First-principles data

* monoclinic SrMgF4 in P21, #4: r2SCAN+D3 formation energy per atom -4.1 eV per atom
* cubic YB6 in Pm-3m, #221: DFT-PBEsol cell volume per atom 10 Å3/atom
* PbFCl-type SrClF: rev-vdW-DF2 cell volume per atom 20 Å3/atom; vs experiment: volume = 19.74 Å³/atom (diffraction)
* pyrope (Mg3Al2Si3O12): B3LYP rigidity modulus μ of the isotropic aggregate 80.4 GPa, orientation-averaged Young's modulus 206 GPa, aggregate Poisson's ratio 0.285, c11 274 GPa, c12 103 GPa, c13 103 GPa; vs experiment: shear modulus = 92 GPa (pyrope, garnet, single crystal, 298 K), Poisson's ratio = 0.274 (295 K, Voigt-Reuss-Hill average of measured elastic constants), C11 = 296.2 GPa (pyrope, garnet, single crystal, 298 K), C12 = 117 GPa (pyrope, garnet, single crystal, 298 K)